Q: What does DFT-PBEsol give for Y2ScGaN4 in P2/m?
A: The mass density is 5.839 g/cc, the mean nearest-neighbor separation is 2.248 Å, the lattice constant a is 5.681 Å, the b is 3.255 Å, the lattice parameter c is 5.767 Å and the lattice angle β of the conventional cell is 111.7 °.

Q: What does DFT-HSE06 give for MgZnSn2O6 in R3?
A: The calculated Eg (direct) is 3.879 eV.

Q: What does DFT-PBEsol give for zinc-blende indium mononitride?
A: The transverse elastic wave velocity in the polycrystal is 2.768 km s⁻¹ and the Debye temperature ΘD from the average sound velocity is 371.1 K.
In experiments on InN (P63mc), the Debye temperature is 660 K (298 K).

Task: estimate the DFT-r2SCAN result for Bi2FeAlO6 in R-3 (+1% (0001) biaxial strain).
Answer: max. atomic spin moment ms 4.114 Bohr magnetons

Q: What does DFT-r2SCAN give for zirconium monosulfide (ZrS) in P63/mmc?
A: The volume is 17.7 Å^3/atom.
As measured, ZrS (P4/nmm) has a volume of 19.88 Å³/atom (diffraction).

Task: estimate the MACE-MPA-0 (machine-learned potential) result for In3GaP4 in Cm (lattice parameters set to In3GaAs4 values) (remark: without LO-TO splitting).
Answer: highest phonon wavenumber at q = 0 (without LO–TO splitting) 295 cm⁻¹

Q: What does rev-vdW-DF2 give for NbW2MoS8 in P3m1 (-0.5% (0001) biaxial strain)?
A: The volume is 18.1 Å^3/atom.

Q: What does DFT-r2SCAN give for a two-dimensional crystal of WSSe (+1% in-plane biaxial strain) (remark: doubtful)?
A: The ionization energy is 5.91 eV.

Task: estimate the DFT-r2SCAN result for Ca3VCAs2 in P-6m2.
Answer: volume 22.5 Å^3/atom

Task: estimate the DFT-r2SCAN result for GaAlP2 in R3m (at 1.5 GPa).
Answer: harmonic average of the effective mass of holes over crystal directions 0.286 m_0

Q: What does ADP (force field) give for nickel (Ni) (relaxed from fcc)?
A: The Voigt–Reuss–Hill shear modulus is 85.37 GPa, the VRH Young's modulus is 221.3 GPa, the C11 is 242.1 GPa, the C12 is 150.7 GPa, the C44 is 129.5 GPa and the polycrystalline Poisson's ratio ν (Hill average) is 0.296.
Measurements on it find a shear modulus of 75 GPa (fcc), a Young's modulus of 207 GPa, a C11 of 250.8 GPa (single crystal, 298 K), a C12 of 154.9 GPa (fcc, 298 K), a C44 of 125 GPa (cubic, single crystal, 298 K) and a Poisson's ratio of 0.31 (fcc).

Q: What does SevenNet-0 (machine-learned potential) give for Zn3S2Te in P3m1?
A: The Voigt–Reuss–Hill shear modulus is 20.18 GPa, the VRH Young's modulus is 54.49 GPa, the C11 is 91.19 GPa, the C12 is 47.71 GPa, the C13 is 41.46 GPa and the C33 is 102.3 GPa.

Task: estimate the DFT-r2SCAN result for Tl2FeGaF7 in Imma.
Answer: net magnetic moment μ 0.36 μ_B/atom

Q: What does DFT-PBEsol give for Zr3GeO8 in Amm2?
A: The electron effective mass is 0.75 m_0.

Q: What does DFT-PBEsol give for HfZrO4 in P-4m2?
A: The C33 is 325.1 GPa and the C44 is 29.49 GPa.

Task: estimate the HSE06+D3(BJ)-ATM result for In4P3Sb in P3m1.
Answer: calculated energy band gap 0.00 eV